Crystal  Symmetry  System  Functional  Remark  Result  lab value
stannite-type Cu2ZnSiTe4  -  -  HSE06  -  volume per atom 26.9 Å³ per atom  -
hexagonal MnCoGe  P63/mmc  +2.4% biaxial strain in the (10-10) plane  AM05  -  average DOS within approximately ±0.2 eV of the Fermi level 0.884 states/eV per atom; degree of spin polarisation around EF -30.57 %; largest local magnetic moment (spin contribution) 3.072 μ_B  MnCoGe (hexagonal Ni2In-type, P63/mmc): ordered moment = 2.4 μB (for Mn, NMR)
tetragonal La4Sc  I4/m  -  PBEsol  -  (ρλ)_ab 15.21 10⁻¹⁶ Ω m²; ρ × λ parallel to the c axis 10.65 10⁻¹⁶ Ω m²; Hill-averaged Poisson ratio 0.244; polycrystalline longitudinal sound velocity 3.011 km s⁻¹; vt (polycrystal) 1.752 km s⁻¹; Debye characteristic temperature from elastic data 183.1 K  -
orthorhombic InGa3PSb2As  Pmm2  -  HSE06  -  formation energy -0.29 eV atom⁻¹  -
orthorhombic TaPt  Cmcm  -  EAM (force field)  -  energy difference ΔE with respect to the P4/mmm phase -68.85 meV atom⁻¹  -
rhombohedral MgPb3SnS5  R3m  ε = -3.6% along [0001], all other strain components zero  PET-OMAD-S (machine-learned potential)  -  strain energy 8.805 meV atom⁻¹; longitudinal stress in uniaxial tension (+) or compression (−) -3.331 GPa  -
SrPb2S3  P-3m1  -  PBEsol  -  B0 58 GPa  -
trigonal FrRbAg2Te2  P-3m1  [11-20]–[1-100] shear strain: +3.38%  HSE06  -  lowest ω_opt(Γ) (< 0 if imaginary) 32.15 cm-1  -
tetragonal V2MoPd  P4/nmm  using the V2MoAu cell parameters  r2SCAN+D3(BJ)  -  average DOS within approximately ±0.2 eV of the Fermi level 0.723 states/eV per atom  -
trigonal Al4P2AsSb  P3m1  -  PET-OMat-S (machine-learned potential)  -  formation energy -0.41 eV atom⁻¹  -
orthorhombic InS  Pnnm  under biaxial strain of +1.6% in the (001) plane, other dimensions fixed  PET-MAD-S 1.6+D3(BJ) (machine-learned potential)  -  strain energy 3.999 meV atom⁻¹; ⟨σ∥⟩ (tension positive) 1.593 GPa  -
orthorhombic LaYCu2  Amm2  using the LaYPd2 cell parameters  PBEsol  -  electrical resistivity at 300 K 65.1 μΩ-cm  -
monoclinic Sr2Ag3Al  Cm  -  PBEsol  -  volume per atom 24.4 Å³ per atom  -
CsK2BiF6  R3  on the lattice of CsRb2BiF6  HISS+SOC  -  computed band gap 6.29 eV  -
Li2TlAlSe2S2  C2  -  r2SCAN  -  lowest ω_opt(Γ) (< 0 if imaginary) 66.67 cm-1  -
rhombohedral Y2Cu3Zn  R-3m  -  N12  -  formation energy -0.16 eV atom⁻¹  -
tetragonal AuGaSnS4  I-4  -  vdW-DF-cx  doubtful: it includes the strain energy of another functional's geometry  formation energy -0.42 eV atom⁻¹  -
SrCaNI  R-3m  -  HSE06  -  a 3.896 Å; c 45.24 Å; ρ_calc 4.499 g/cc; average nearest-neighbor distance 2.767 Å  -
orthorhombic La2Co5PtAl4  Cmmm  -  r2SCAN  -  computed band gap 0.00 eV  -
CoSb2  I4/mcm  -  HISS  -  computed band gap 0.00 eV  CoSb2 (P21/c): band gap = 0.17 eV (thermal gap)
orthorhombic ordered Ba0.75Sr0.25  Cmmm  -  HISS  -  lowest ω_opt(Γ) (< 0 if imaginary) 17.70 cm-1  -
tetragonal BeHgS2  P-4m2  ε = -2.25% along [001], all other strain components zero  LDA  -  computed band gap 1.20 eV  -
KCa2InBr6  R3  -  PBEsol  -  lowest ω_opt(Γ) (< 0 if imaginary) 37.42 cm-1; orientationally averaged electronic relative permittivity εr,∞ 3.482; isotropically averaged refractive index n(λ → ∞) 1.866; birefringence Δn (ne − no) -0.033  -
rhombohedral ordered Al0.5Ga0.5N  R3m  +0.8% (0001) biaxial strain  PBEsol  without LO-TO splitting  top zone-centre optical mode 770 cm-1  -